Q: What does r2SCAN+rVV10 give for Ag2BeSnSe4 (I-4)?
A: The bulk modulus is 59 GPa.

Task: estimate the DFT-r2SCAN result for MnRuOsSn (F-43m).
Answer: bulk modulus 220 GPa

Q: What does DFT-PBEsol give for KLaCo3Ge3 (P4/nmm)?
A: The bulk modulus is 28 GPa.

Q: What does r2SCAN+U give for MgNi4O8 (R-3m)?
A: The bulk modulus is 118 GPa.

Q: What does DFT-r2SCAN give for Pd4Ge3As9 (R3)?
A: The bulk modulus is 102 GPa.

Q: What does DFT-r2SCAN give for Ta2NbW6Os (P4/mmm)?
A: The bulk modulus is 290 GPa.

Task: estimate the r2SCAN+rVV10 result for RbHgI3 (P4/mmm).
Answer: bulk modulus 21 GPa

Q: What does DFT-r2SCAN give for Mg15ZnS16 (Cmm2)?
A: The bulk modulus is 61 GPa.

Task: estimate the r2SCAN+rVV10 result for Sr2Bi2O5 (Pnma).
Answer: bulk modulus 55 GPa

Q: What does r2SCAN+rVV10 give for ordered GeTe0.25Se0.75 (R3m)?
A: The bulk modulus is 37 GPa.
Experiment gives GeTe0.25Se0.75 (alloy, P63mc) a bulk modulus of 20 GPa (synchrotron powder XRD in a diamond anvil cell).

Q: What does r2SCAN+rVV10 give for CoNb2S6 (P-3m1)?
A: The bulk modulus is 55 GPa.

Task: estimate the DFT-r2SCAN result for Y2AlThN4H (I4/mcm).
Answer: bulk modulus 176 GPa

Task: estimate the DFT-r2SCAN result for Hf15Ga5Sn4 (Cmcm).
Answer: bulk modulus 125 GPa

Task: estimate the DFT-r2SCAN result for calcite-type InBO3.
Answer: bulk modulus 175 GPa
In experiments on it, the bulk modulus is 158 GPa (synchrotron powder XRD in a diamond anvil cell at room temperature).

Task: estimate the r2SCAN+U result for V2O5 (Cc).
Answer: bulk modulus 33 GPa
Experiment gives V2O5 (Pmmn) a bulk modulus of 50 GPa.

Q: What does DFT-r2SCAN give for Ni6Ge3Sb (C2)?
A: The bulk modulus is 163 GPa.

Task: estimate the DFT-r2SCAN result for CoSnTe (Pbca).
Answer: bulk modulus 96 GPa

Task: estimate the r2SCAN+rVV10 result for In4Sb2Te3 (Imm2).
Answer: bulk modulus 29 GPa

Task: estimate the DFT-r2SCAN result for Ca2Hf2ZrC3O2 (I4/mmm).
Answer: bulk modulus 174 GPa

Q: What does r2SCAN+rVV10 give for ordered SnTe0.25S0.75 (R3)?
A: The bulk modulus is 25 GPa.

Task: estimate the DFT-PBEsol result for Ba4PbAcIn2O10 (P4/mmm).
Answer: bulk modulus 97 GPa

Task: estimate the r2SCAN+rVV10 result for Pd(SeO3)2 (P21/c).
Answer: bulk modulus 43 GPa

Q: What does DFT-r2SCAN give for Ni3BeSi2 (Pnma)?
A: The bulk modulus is 179 GPa.

Task: estimate the r2SCAN+U result for V3As2O9 (P4bm).
Answer: bulk modulus 47 GPa

Task: estimate the DFT-r2SCAN result for PdPtIn2 (P-3m1).
Answer: bulk modulus 113 GPa

Q: What does DFT-r2SCAN give for BaSr3Ga2Nb2O12 (P42/mcm)?
A: The bulk modulus is 177 GPa.

Task: estimate the DFT-r2SCAN result for Y7Th2C3N3F6 (P3m1).
Answer: bulk modulus 134 GPa

Task: estimate the r2SCAN+rVV10 result for In2SbSeS (P-3m1).
Answer: bulk modulus 27 GPa

Task: estimate the DFT-r2SCAN result for TiSi2O6 (Pbcn).
Answer: bulk modulus 135 GPa

Q: What does r2SCAN+rVV10 give for Cs3Na2CuAs2 (P63/mmc)?
A: The bulk modulus is 19 GPa.

Q: What does r2SCAN+rVV10 give for Sc3In3Se4S2 (P-3m1)?
A: The bulk modulus is 50 GPa.

Q: What does DFT-r2SCAN give for TaNi12In2Te2 (I4mm)?
A: The bulk modulus is 151 GPa.